Computed values

monoclinic Hf2O3Se in P2_1, monoclinic / r2SCAN+rVV10 / average volume per atom 15 Å^3/atom
In3Al2BiSb4 in R3m / HSE06+D3 / average volume per atom 32 Å^3/atom
alpha-SrCN2 in Pnma / HSEsol / average volume per atom 16 Å^3/atom [measured: SrCN2 (R-3m): volume 17.12 Å³/atom (293 K, diffraction)]
monoclinic V2NiO6 in C2/c, monoclinic / r2SCAN+U / average volume per atom 13 Å^3/atom [measured: V2NiO6 (P-1): volume 10.88 Å³/atom (diffraction)]
orthorhombic GaMnO3 in Pmma, orthorhombic / r2SCAN / average volume per atom 11 Å^3/atom
rhombohedral Ge2Te3 in R-3m, rhombohedral / r2SCAN / average volume per atom 29 Å^3/atom
tetragonal In2LiAsS2 in I-4m2, tetragonal / HSE06 / average volume per atom 25 Å^3/atom
rhombohedral Ti2MnZnO6 in R3, rhombohedral / r2SCAN+U / average volume per atom 11 Å^3/atom